When Mg4ZnCdO6 [C2/m] is calculated with vdW-DF2, the enthalpy of formation is -2.50 eV/atom.
We ran PBEsol on LiGaSnS4 [I-4] and found that its bulk modulus K is 27 GPa.
We ran r²SCAN on AgZnPO4 [I-4] (biaxial ε∥ = -0.8%, (001) plane) (remark: without LO-TO splitting) and found that its maximum zone-center phonon frequency (no LO-TO splitting) is 1021 cm^-1.
We ran EAM (force field) on MoAl2 [P4/mmm] and found that its average volume per atom is 22.0 Å3/atom.
When Ta6Mn4CoPd [I4/mmm] is calculated with PBEsol, the N(E) within ~0.4 eV of EF is 0.738 states/eV per atom, the degree of spin polarisation around EF is 1.46 %, the G_VRH is 68.50 GPa, the E_VRH is 187.9 GPa, the second-order elastic constant C11 is 315.4 GPa and the second-order elastic constant C12 is 190.9 GPa.
When InRu2Al3 [P4/mmm] is calculated with r2SCAN+rVV10, the enthalpy of formation is -0.47 eV/atom.
When Cs2KCo3Se6 [C2/m] (biaxial ε∥ = +1.2%, (100) plane) is calculated with r²SCAN, the lowest optical phonon frequency at Γ (imaginary shown as negative) is 48.12 cm^-1.
When MoPt2 [Immm] (+0.8% biaxial strain in the (100) plane) is calculated with r²SCAN, the distance from Mo to its farthest first-shell neighbor is 2.820 Å and the relative change in the (100) interplanar spacing is -0.569 %.
When Ti3PtS4Se2Te2 [P1] (cell parameters taken from Sn3PtS4Se2Te2) is calculated with PET-OMat-S+D3(BJ) (machine-learned potential) (remark: doubtful: a control may not isolate what it is meant to, or may not be quite as described; without LO-TO splitting), the maximum zone-center phonon frequency (no LO-TO splitting) is 369 cm^-1.
When Pb4As2ClBr [P2/m] is calculated with r²SCAN, the calculated band gap Eg is 0.00 eV.
When Sc2Zr2Ag [I4/mmm] is calculated with rev-vdW-DF2, the N(E) within ~0.2 eV of EF is 1.217 states/eV per atom.
We ran PET-OMat-S (machine-learned potential) on K2CaCdSb2 [P-4m2] and found that its G_VRH is 11.82 GPa, its E_VRH is 29.71 GPa, its second-order elastic constant C11 is 41.98 GPa, its second-order elastic constant C12 is 8.46 GPa, its second-order elastic constant C13 is 12.36 GPa and its second-order elastic constant C33 is 33.04 GPa.
When SnCdS2 [Pm] (cell parameters taken from SnGeS2) is calculated with r2SCAN+rVV10 (remark: doubtful: two programs disagree under rVV10), the calculated band gap Eg is 0.67 eV.
When Mg2AuGaS4 [I-42m] is calculated with r²SCAN, the effective mass of electrons is 0.22 m_e.
We ran AM05 on Ti4RuIrSi4 [C2/m] and found that its average volume per atom is 14.5 Å3/atom.
We ran HSE06 on Sc2TeSe3 [P1] and found that its hole effective mass mh* harmonically averaged over directions is 0.380 m_e and its mixing energy relative to ScSe2 and ScTe2 in the C2/m structure is 14.88 meV atom⁻¹.
When scheelite ScVO4 is calculated with HSE06, the calculated band gap Eg is 3.98 eV. Experiment gives ScVO4 (I41/amd) an optical gap of 3.49 eV (77 K, lowest band of the luminescence excitation spectrum).
When RbPSe3 [Immm] (cell parameters taken from RbPS3) is calculated with HSE06, the calculated minimum direct energy gap is 1.240 eV.
When RbCd4P2As [R-3m] is calculated with PBEsol+D3(BJ), the average volume per atom is 24.0 Å3/atom.
When V4MnOs5 [Amm2] is calculated with PBEsol, the bulk modulus K is 311 GPa.
When Bi4Se4I3Cl [Cm] is calculated with r2SCAN+D3(BJ), the unit cell dimension a is 27.85 Å, the unit-cell parameter b is 4.189 Å, the unit-cell parameter c is 7.229 Å, the mass density is 6.393 g cm⁻³, the average nearest-neighbor distance is 2.950 Å and the lattice parameter β (conventional cell) is 105.0 °.
When Y4In3GaSe2 [Pm] is calculated with HSE06, the enthalpy of formation is -1.10 eV/atom.
When Cu2ZnY2Se5 [Cm] (on the lattice of Cu2ZnIn2Se5) is calculated with r²SCAN, the average nearest-neighbor distance is 2.451 Å and the Y-site bond length averaged over the 4 nearest neighbours is 2.737 Å.
We ran rVV10 on SnGeSe3 [P21/c] and found that its calculated band gap Eg is 0.62 eV.